{"formula": "TaMo2O6", "sg": "P42/mnm", "xc": "HSE06", "calculated least direct gap [eV]": 1.18}
{"formula": "Ta3S2", "sg": "I4/mmm", "xc": "vdW-DF-cx", "net moment [μB/atom]": 0.00}
{"formula": "zirconium silicon selenide (ZrSiSe)", "sg": "P4/nmm", "case": "(001) slab", "xc": "r²SCAN+rVV10", "work function [eV]": 4.89}
{"formula": "Y6SbP4", "sg": "Cmcm", "xc": "r²SCAN+rVV10", "density [g/cm³]": 4.76, "energy above competing phases [meV/atom]": -2, "cohesive energy [eV/atom]": 5.58, "states at Fermi level [per eV per atom]": 0.37}
{"formula": "BaMg5In2", "sg": "Immm", "case": "spin-orbit: if heavy", "xc": "r²SCAN with the coupling to phonons", "Sommerfeld coefficient γ in r2SCAN, with any correction for spin-orbit coupling [mJ/(mol K²)]": 9.00}
{"formula": "BaRu2O6", "sg": "P-31m", "xc": "Boltzmann equation in the hybrid HSE06", "share of the lattice thermal conductivity that is tunnelling between modes at 300 K by the Boltzmann equation in HSE06 [%]": 3.00, "mean width of the phonons, as a share of their frequency, in HSE06 at 300 K [%]": 1.2}
{"formula": "BaMg2P2", "sg": "P-3m1", "xc": "r²SCAN+rVV10", "lattice thermal conductivity in its best direction at 300 K by the Boltzmann equation in r2SCAN [W/(m K)]": 7.45}
{"formula": "BaHg", "sg": "Pm-3m", "case": "(321) slab", "xc": "r2SCAN", "surface energy [J/m2]": 0.49}
{"formula": "WCoB", "sg": "Pnma", "experimental value": "volume = 10.20 Å³/atom (diffraction)", "xc": "r2SCAN", "volume [Å³/atom]": 10.1}
{"formula": "wurtzite-derived cadmium germanium nitride", "xc": "evGW0 from r²SCAN", "least direct gap by evGW0 [eV]": 2.44}
{"formula": "Sr3ZnAl4", "sg": "Pmmn", "xc": "r2SCAN", "net moment [μB/atom]": 0.00}
{"formula": "BeGeN2", "sg": "Pna21", "case": "(120) surface", "xc": "r²SCAN+U", "surface energy [J/m2]": 2.09}
{"formula": "NdAgZn2", "sg": "Pnma", "xc": "r2SCAN", "remark": "4f moments left out", "net moment [μB/atom]": 0.00}
{"formula": "SiSe", "sg": "Cmc21", "xc": "r²SCAN+D4", "volume [Å³/atom]": 24.6}
{"formula": "Ti3Co4Cu", "sg": "P4/mmm", "xc": "r2SCAN", "remark": "the magnetic order is undecided", "largest atomic moment [μB]": 1.38, "magnetisation [T]": 0.18, "size of the spin polarisation at Fermi level [%]": 57, "lead of parallel spins over the best other order [meV per magnetic atom]": -42}
{"formula": "coesite (silica)", "xc": "r2SCAN", "lattice thermal conductivity in its best direction at 300 K by the Boltzmann equation in r2SCAN [W/(m K)]": 11.65}
{"formula": "Ba3Ga2Ge2", "sg": "Immm", "xc": "phonons alone in r²SCAN, at 300 K", "mean free path of electrons at 300 K in r2SCAN [nm]": 4.6}
{"formula": "lithium thioantimonate (Li3SbS4)", "sg": "Pmn21", "xc": "r2SCAN", "density [g/cm³]": 2.56, "energy above competing phases [meV/atom]": -30, "cohesive energy [eV/atom]": 3.38}
{"formula": "Sc4O", "sg": "Cmce", "case": "(010) slab", "xc": "PBEsol", "work function [eV]": 3.54}
{"formula": "cobalt orthoborate (Co3(BO3)2)", "sg": "Pnnm", "experimental value": "volume = 9.49 Å³/atom (diffraction)", "xc": "HSE06", "volume [Å³/atom]": 9.5}
{"formula": "BiSbS3", "sg": "Pnma", "xc": "r²SCAN+rVV10", "density [g/cm³]": 5.72, "energy above competing phases [meV/atom]": 2, "cohesive energy [eV/atom]": 3.30}
{"formula": "AgMgGaSe3", "sg": "Cc", "xc": "r2SCAN", "energy of formation [eV/atom]": -0.83}
{"formula": "chalcopyrite BeSiAs2", "xc": "r2SCAN", "lattice thermal conductivity in its best direction at 300 K by the Boltzmann equation in r2SCAN [W/(m K)]": 124.73, "rise in the lattice thermal conductivity in r2SCAN at 300 K with one isotope of each element [%]": 1.0}
{"formula": "Hf2Pd", "sg": "I4/mcm", "case": "(312) surface", "xc": "r2SCAN", "work function [eV]": 3.95}
{"formula": "ZrTi7N8", "sg": "Fm-3m", "xc": "r2SCAN", "volume [Å³/atom]": 9.8}
{"formula": "Y3C", "sg": "Immm", "xc": "anisotropic Eliashberg theory in r²SCAN", "superconducting temperature by anisotropic Eliashberg theory in r2SCAN, with any correction for spin-orbit coupling [K]": 4.9}
{"formula": "inverse trirutile V2WO6", "case": "(110) slab", "xc": "r2SCAN", "work function [eV]": 5.05}
{"formula": "manganese gallium selenide (MnGa2Se4)", "sg": "I-42m", "experimental value": "MnGa2Se4 (low-pressure tetragonal phase, I-4): bulk modulus = 44 GPa (high-pressure X-ray diffraction)", "xc": "r²SCAN, Reuss's bound at 300 K", "Reuss bulk modulus at 300 K by r2SCAN [GPa]": 39.6}
{"formula": "L10 PdCd", "case": "start: PBEsol", "xc": "G0W0@PBEsol", "lifetime of electrons at 2 eV by G0W0 from PBEsol [fs]": 12.6, "inelastic mean free path of electrons at 2 eV by G0W0 from PBEsol [nm]": 18.1, "lifetime of holes at 2 eV by G0W0 from PBEsol [fs]": 12.0, "inelastic mean free path of holes at 2 eV by G0W0 from PBEsol [nm]": 2.7, "inelastic mean free path of electrons at 5 eV by G0W0 from PBEsol [nm]": 3.8}
{"formula": "MnP-type zirconium monotelluride", "xc": "r2SCAN", "energy of formation [eV/atom]": -1.00}
{"formula": "lithium orthotitanate (Li4TiO4)", "sg": "Cmcm", "xc": "HSE06", "calculated least direct gap [eV]": 6.54}
{"formula": "Nd2InGa2", "sg": "P4/mbm", "xc": "r²SCAN+rVV10", "width of the hyperbolic range of photon energy [eV]": 0.00, "chroma C*": 3, "lightness L*": 78, "redness a*": -3, "yellowness b*": 0.0, "least plasma energy over polarisations [eV]": 2.74}